Computed values

We ran DFT (PBEsol) on ordered In0.5Ga0.5N (R3m, no. 160) and found that its volume is 13.4 Å³ per atom.
When SnZn2O3 (I4/mmm, no. 139) is calculated with SevenNet-0 (machine-learned potential), the volume is 12.7 Å³ per atom.
We ran MACE-MPA-0 (machine-learned potential) on ScAl2N3 (P3m1, no. 156) (+1% uniaxial deformation along [0001]) and found that its volume is 12.1 Å³ per atom.
When fluorite-type LuH2 (Fm-3m, no. 225) (under 8 GPa) is calculated with MACE-MPA-0 (machine-learned potential), the volume is 9.7 Å³ per atom. When LuH2 (Fm-3m) at ambient pressure is measured, the volume is 10.62 Å³/atom (diffraction).
When Mg4PbGe (P4/mmm, no. 123) is calculated with DFT-LDA, the volume is 23.0 Å³ per atom.
We ran DFT (PBEsol) on B2NP (P-4m2, no. 115) (-1% uniaxial deformation along [001]) and found that its volume is 8.6 Å³ per atom.
When Pt2Al3 (P-3m1, no. 164) is calculated with DFT (PBEsol), the volume is 15.9 Å³ per atom.
We ran DFT (PBEsol) on V3CdN (Pm-3m, no. 221) and found that its volume is 12.5 Å³ per atom.
We ran DFT-LDA on Al2AsSb (P-4m2) (-2.4% uniaxial strain along [001]) and found that its volume is 25.1 Å³ per atom.
We ran DFT (PBEsol) on cubic BaCl2 (Fm-3m) and found that its volume is 31.7 Å³ per atom. In experiments on it, the volume is 32.95 Å³/atom (diffraction).
When Ca3NSb (Pm-3m, no. 221) (+1.6% uniaxial deformation along [001]) is calculated with DFT-LDA, the volume is 21.7 Å³ per atom. When unstrained Ca3NSb (Pm-3m) is measured, the volume is 22.87 Å³/atom (diffraction).
We ran GFN1-xTB (tight binding) on zinc-blende GaAs (F-43m, no. 216) (under 1.5 GPa) and found that its volume is 23.4 Å³ per atom. In the lab, GaAs (F-43m) at ambient pressure shows a volume of 22.59 Å³/atom (diffraction).
When rock-salt YS (-1% uniaxial deformation along [110]) is calculated with PET-OMat-S (machine-learned potential), the volume is 21.1 Å³ per atom. As measured, unstrained YS (Fm-3m) has a volume of 20.65 Å³/atom (diffraction).
We ran PW91 on antifluorite Na2Se and found that its volume is 27.0 Å³ per atom. Experimentally, it has a volume of 26.31 Å³/atom (diffraction).
When antifluorite K2S is calculated with DFT (r2SCAN), the volume is 33.9 Å³ per atom. In experiments on it, the volume is 33.65 Å³/atom (diffraction).
We ran PET-OMat-S (machine-learned potential) on MAX-phase Ti2CGa and found that its volume is 13.8 Å³ per atom.